First-principles data

trigonal lanthanum lutetium oxide [P3m1, #156] by PBEsol → a-axis length 3.748 angstrom, c-axis lattice parameter 5.873 angstrom, density ρ 8.412 g cm⁻³, mean nearest-neighbour distance 2.270 angstrom, shortest Lu–X distance (X in the first shell) 2.143 angstrom, maximum distance from Lu to its first-shell neighbors 2.196 angstrom
LaZnSn [Ima2] by PBEsol → a-axis length 4.693 angstrom, b lattice parameter 8.022 angstrom, c-axis lattice parameter 7.985 angstrom, density ρ 7.136 g cm⁻³, mean nearest-neighbour distance 2.806 angstrom, shortest Zn–X distance (X in the first shell) 2.544 angstrom
orthorhombic zirconium silicate [Cmmm, #65], at a pressure of 3 GPa by PBEsol → a-axis length 6.349 angstrom, b lattice parameter 6.519 angstrom, c-axis lattice parameter 2.949 angstrom, density ρ 4.988 g cm⁻³, mean nearest-neighbour distance 1.849 angstrom; vs observed: ZrSiO4 (zircon, I41/amd) at ambient pressure: density 4.6 g/cm³ (298 K)
rhombohedral CdHgSeTe [R3m, #160], +1% [0001] uniaxial strain by PBEsol → a-axis length 4.458 angstrom, c-axis lattice parameter 22.06 angstrom, density ρ 6.817 g cm⁻³, mean nearest-neighbour distance 2.691 angstrom, shortest Se–X distance (X in the first shell) 2.638 angstrom, maximum distance from Se to its first-shell neighbors 2.708 angstrom
trigonal RhCo2 [P-3m1, #164] by PBE → a-axis length 2.610 angstrom, c-axis lattice parameter 6.256 angstrom, density ρ 9.933 g cm⁻³, mean nearest-neighbour distance 2.511 angstrom
trigonal ordered WSe1.25Te0.75 [P3m1, #156] by PBE+D3(BJ) → a-axis length 3.355 angstrom, c-axis lattice parameter 26.26 angstrom, density ρ 9.815 g cm⁻³, mean nearest-neighbour distance 2.584 angstrom
orthorhombic MgSiN2 [Pna21] by PBE → a-axis length 5.309 angstrom, b lattice parameter 6.495 angstrom, c-axis lattice parameter 5.027 angstrom, density ρ 3.081 g cm⁻³, mean nearest-neighbour distance 1.836 angstrom, shortest distance between magnesium and a neighbouring atom 2.081 angstrom; vs observed: a = 5.282, b = 6.459, c = 4.986 Å (293 K, powder XRD, on the paper's own axes), density 3.12 g/cm³ (X-ray density, X-ray powder diffraction)
SnSSe, two-dimensional crystal, uniaxial ΔL/L0 = +0.75% along the in-plane direction orthogonal to a shortest lattice vector by PBE → a-axis length 3.782 angstrom, b lattice parameter 13.19 angstrom, mean nearest-neighbour distance 2.648 angstrom, vertical height h between the lowest and highest atoms 3.288 angstrom, shortest S–X distance (X in the first shell) 2.593 angstrom, maximum distance from S to its first-shell neighbors 2.626 angstrom